With r²SCAN0, we obtain for ZnSe [R3m] a calculated bandgap of 3.5 eV. Measurements on ZnSe (zincblende, F-43m) find a band gap of 2.67 eV.
With DFT (r2SCAN), we obtain for In₂HfZn₃ [#123] a calculated bandgap of 0.0 eV.
With DFT (PBEsol), we obtain for InAl₄PAs₄ [#160] (+2% biaxial strain in the (0001) plane) a calculated bandgap of 0.9 eV.
Calculations on rocksalt scandium monosulfide [#225] (+3.6% uniaxial strain along [110]) with DFT (r2SCAN) yield a calculated bandgap of 0.0 eV. When unstrained ScS (Fm-3m) is measured, the band gap is 0 eV (metallic, no gap).
Calculations on W₂IrCo [#139] (on the lattice of W2IrRh) with DFT (r2SCAN) yield a calculated bandgap of 0.0 eV.
With PBE0, we obtain for In₃Ga₂Al₂Sb₇ [#160] a calculated bandgap of 1.0 eV.
Calculations on MgZnCd₅Te₇ [#8] with hybrid DFT (HSE06) yield a calculated bandgap of 1.9 eV.
Calculations on Cs₂RbScF₆ [#225] (on the lattice of Cs2RbAlF6) with TM yield a calculated bandgap of 7.4 eV.
With hybrid DFT (HSE06), we obtain for Sr₂BaPbTe₄ [#10] a calculated bandgap of 2.6 eV.
Calculations on Mg₄S₂SeTe [#121] with DFT-LDA yield a calculated bandgap of 2.1 eV.
Calculations on Sc₂InAl₂N₅ [#12] with r²SCAN+D3(BJ)-ATM yield a calculated bandgap of 2.2 eV.
Calculations on Ag₂HgGeTe₂Se₂ [#5] with PBEsol+D3(BJ) (remark: doubtful: the gap is so narrow that the bands may be crossed or inverted) yield a calculated bandgap of 0.0 eV.
Calculations on MgAuZn2Se4 [I-42m] with rMGGAC yield a calculated bandgap of 0.0 eV.
Calculations on SrGa4Se7 [C2/c] with DFT (r2SCAN) yield a calculated bandgap of 1.3 eV.
Calculations on InGaAl₄P₂As₄ [#8] (+3% biaxial strain in the (100) plane) with LC-ωPBE yield a calculated bandgap of 6.2 eV.
Calculations on SrRu2BGe2 [P4/mmm] with hybrid DFT (HSE06) yield a calculated bandgap of 0.0 eV.
Calculations on Zr₃Pd₄As₄ [#121] with DD-r²SCANH yield a calculated bandgap of 0.8 eV.
Calculations on AlSbO4 [Cmcm] with DFT (r2SCAN) yield a calculated bandgap of 2.1 eV.
Calculations on W4TiC5 [P-6m2] with DFT (PBEsol) yield a calculated bandgap of 0.0 eV.
Calculations on Sc4O2SbTe [P-6m2] with DFT-LDA yield a calculated bandgap of 0.0 eV.
With hybrid DFT (HSE06), we obtain for Ta₂NbTi₃C₃ [#156] a calculated bandgap of 0.0 eV.
With DFT (r2SCAN), we obtain for AgInS2 [R-3m] a calculated bandgap of 0.4 eV. When AgInS2 (chalcopyrite, I-42d) is measured, the band gap is 1.9 eV.
With hybrid DFT (HSE06), we obtain for CsLi₂Bi [#59] a calculated bandgap of 0.9 eV.
With DFT (PBEsol), we obtain for BiTe (bismuth monotelluride) [#225] a calculated bandgap of 0.0 eV.
Calculations on LaGeN₂F [#63] with DD-RSH-CAM yield a calculated bandgap of 3.4 eV.
Calculations on LiInSi2O6 [C222] with DFT (r2SCAN) yield a calculated bandgap of 4.0 eV.
Calculations on AuHS [#39] with DSH yield a calculated bandgap of 3.3 eV.
With hybrid DFT (HSE06), we obtain for Ca₂FeO₃ [#71] (on the lattice of Sr2FeO3) (remark: doubtful) a calculated bandgap of 2.2 eV.
Calculations on stannite copper zinc germanium sulfide [#121] with hybrid DFT (HSE06) yield a calculated bandgap of 1.7 eV. Experimentally, it has a band gap of 2.25 eV (stannite, 300 K, direct).
With HSE06+D3(BJ), we obtain for 3R-MoS2 [R3m] (-0.8% biaxial strain in the (0001) plane) a calculated bandgap of 1.5 eV.
With hybrid DFT (HSE06), we obtain for CrTiSi₃C₅ [#156] (+1% biaxial strain in the (0001) plane) a calculated bandgap of 0.9 eV.
Calculations on TaNbV [#74] with hybrid DFT (HSE06) yield a calculated bandgap of 0.0 eV.